Calculated properties

compound, symmetry, case, method, result, experiment
GaAs3 (gallium arsenide), Pm, no spin, r2SCAN+rVV10, ΔH_f -0.08 eV/atom, -
KNbSe2 (potassium niobium selenide), P63/mmc, -, r2SCAN+rVV10, cell volume per atom 22.6 Å3/atom, volume = 22.34 Å³/atom (diffraction)
Nb-Zn-Al compound Nb2Zn3Al3, Pmmm, -, PBEsol, modulus of rigidity 90 GPa; elastic modulus (E) 221 GPa, -
Sc3S4, I4/mmm, temperature: 300, r2SCAN+rVV10, "fractional four-phonon contribution to the inverse lifetime of heat-carrying phonons at room temperature from Boltzmann transport theory at the r2SCAN level 8.0 %; phonon mean free path at 50% cumulative lattice thermal conductivity at room temperature (BTE, r2SCAN) 48.3 nm", -
LiCuS (lithium copper sulfide), F-43m, -, r2SCAN+D4, modulus of rigidity 46 GPa; elastic modulus (E) 115 GPa, -
ClCu4Ge2HI4, P-3m1, -, "r2SCAN with independent particles and HSE06's gap, where absorption reaches 1 per μm", photon energy at α = 1 × 10⁴ cm⁻¹ 1.45 eV, -
MgFeF4, Cmmm, temperature: 300, Boltzmann equation in r2SCAN+U, "mean relative phonon linewidth at room temperature (BTE, r2SCAN+U) 2.30 %; off-diagonal share of the phonon thermal conductivity at room temperature in an r2SCAN+U BTE calculation 4.00 %", -
Al3N5SiZn, P1, -, r²SCAN, net magnetic moment μ 0.00 μB per atom, -
KDyTe2 (potassium dysprosium telluride), R-3m, -, r2SCAN+rVV10, "lattice thermal conductivity along the a axis at room temperature from the Boltzmann transport equation with r2SCAN 3.65 W/m-K; lattice thermal cond. κ_latt ∥ b (T = 300 K, r2SCAN, Boltzmann eq.) 3.65 W/m-K; c-axis κ_lat at room temperature from first-principles Boltzmann transport (r²SCAN) 1.98 W/m-K; phonon mean free path at 50% cumulative lattice thermal conductivity at room temperature (BTE, r2SCAN) 18.7 nm; r2SCAN-BTE orientationally averaged lattice thermal conductivity at room temperature in the isotopically pure limit 3.15 W/m-K; fractional four-phonon contribution to the inverse lifetime of heat-carrying phonons at room temperature from Boltzmann transport theory at the r2SCAN level 12.0 %", -
double perovskite Ba2O6SbSc, -, temperature: 300, HSE06, "lattice thermal conductivity along the c axis at room temperature (BTE, HSE06) 8.31 W/m-K", -
BaCs4KNi6O12, P-1, -, r2SCAN+U, cell volume per atom 17.3 Å3/atom, -
BiInO2, Cmcm, -, r2SCAN+rVV10, net magnetic moment μ 0.00 μB per atom, -